Calculated properties

Compound & Symmetry & Case & Method & Remark & Result & experimental value \\
\hline
HfVN$_2$ & P4/mmm & - & r2SCAN & doubtful & spin polarization near the Fermi level 40.86 %; max. atomic spin moment m$_s$ 1.797 Bohr magnetons & - \\
Cu$_2$InGaO$_4$ & P$\bar{3}$m1 & - & PET-OMat-S+D3(BJ) (machine-learned potential) & - & average volume per atom 12.5 A^3/atom & - \\
NbMoCN & P3m1 & - & PBE & - & E$_f$ -0.45 eV atom⁻¹ & - \\
PbSiPAs & R3m & - & rev-vdW-DF2 & - & E$_f$ 0.05 eV atom⁻¹ & - \\
TaNbS2F4 & P4/mmm & - & PBE & - & density of states N(E) averaged over approximately E$_F$ ± 0.2 eV 0.438 states/eV per atom & - \\
LaYO3 & P3m1 & - & HSE06 & - & theoretical band gap 5.50 eV & - \\
Ge$_2$Si & Pm & - & PW91 & - & average volume per atom 22.7 A^3/atom & - \\
Al$_8$P$_3$As$_5$ & Pm & uniaxial [001] strain of -2.4% & MS2 & - & electron band mass 0.32 mₑ & - \\
CdZn$_5$O$_6$ & P3m1 & biaxial ε$_∥$ = -1%, (0001) plane & PBE & - & perpendicular strain ε$_⊥$ along the (0001) normal 0.893 % & - \\
SnSi2O6 & C222 & - & HSE06@PBE & - & theoretical band gap 5.16 eV & - \\
rock-salt ScN & Fm-3m & - & LDA & without LO-TO splitting & highest-frequency Γ mode without LO–TO splitting 318 cm^-1 & ScN (Fm-3m): highest zone-centre phonon 340.7 cm⁻¹ (film, spectroscopic ellipsometry) \\
zinc-blende CdSe & - & uniaxial [001] strain of -3% & vdW-DF-C09 & without LO-TO splitting & highest-frequency Γ mode without LO–TO splitting 181 cm^-1 & unstrained CdSe (zincblende, F-43m): zone-centre TO phonon 169 cm⁻¹ (300 K) \\
VRu$_2$NiSi$_4$ & Pm & constrained to the HfRu$_2$NiSi$_4$ lattice & WC & - & net magnetic moment μ 0.14 Bohr magnetons per atom & - \\
Fe$_4$Co$_5$Ni & P4/mmm & uniaxial [100] strain of +3% & EAM (force field) & - & E(ε) − E(0) 1.590 meV atom⁻¹; σ$_{uniaxial}$ (tensile > 0) 1.518 GPa & - \\
LaLuAl$_2$O$_6$ & P4/mmm & under an applied pressure of 3 GPa & PBE & - & a-axis lattice constant 3.723 Å; length of lattice vector c 7.440 Å; ρ$_{calc}$ 7.468 g/cm^3; mean nearest-neighbour distance 2.001 Å; minimum first-shell distance around Lu 2.582 Å; maximum first-shell bond length around lutetium 2.633 Å & - \\
Li16Sb2N8O & R-3 & - & HSE06@PBE & - & theoretical direct band gap 3.593 eV & - \\